Simulation summary

According to r2SCAN, Ti2PbCaO6 [No. 38] (remark: doubtful: it includes the strain energy of another functional's geometry) has a formation energy of -3.02 eV per atom.
According to PET-MAD-S 1.6 (machine-learned potential), SnCu2Ag [No. 166] has a formation energy of 0.15 eV per atom.
According to PBEsol, ordered Si0.5Ge0.5 [No. 44] has a formation energy of 0.02 eV per atom.
At the WC level, GeSnO3 [No. 221] shows a formation energy of -1.07 eV per atom.
At the MACE-MPA-0 (machine-learned potential) level, CrMnPGe [Cm] (remark: doubtful: it relaxed to a cell whose proportions differ from the given one's by over 8%) shows a formation energy of -0.26 eV per atom.
At the PBE level, AlNiZr [No. 189] shows a formation energy of -0.66 eV per atom.
At the rSCAN level, ordered Si0.5Ge2.5Sb4 [No. 6] (remark: doubtful: it includes the strain energy of another functional's geometry) shows a formation energy of 0.28 eV per atom.
According to r2SCAN, AlIn2Sb3 [No. 119] (remark: doubtful: it includes the strain energy of another functional's geometry) has a formation energy of -0.24 eV per atom.
As measured, Al2La (Fd-3m) has a formation enthalpy of -151 kJ/mol (cubic, 298 K). According to WC, cubic Laves phase Al2La (remark: doubtful: it includes the strain energy of another functional's geometry) has a formation energy of -0.51 eV per atom.
At the PBE+U level, Co2MnCs3F9 [No. 194] shows a formation energy of -2.76 eV per atom.
At the LDA level, Mo2IrCu [Pmm2] shows a formation energy of -0.06 eV per atom.
At the PBE level, WMoN2 [P3m1] (remark: doubtful: it includes the strain energy of another functional's geometry) shows a formation energy of -0.32 eV per atom.
According to SevenNet-0 (machine-learned potential), Co2WHfSi2 [No. 26] has a formation energy of -0.70 eV per atom.
At the rSCAN level, TiSi2C3 [No. 186] (remark: doubtful: it includes the strain energy of another functional's geometry) shows a formation energy of -0.24 eV per atom.
In experiments on SrSi (Cmcm), the formation enthalpy is -103.4 kJ/mol (powder, 298 K, Knudsen effusion mass spectrometry and weight loss). At the PET-MAD-S 1.6 (machine-learned potential) level, SrSi [No. 63] shows a formation energy of -0.56 eV per atom.
At the rev-vdW-DF2 level, InB5As6 [No. 38] shows a formation energy of 0.59 eV per atom.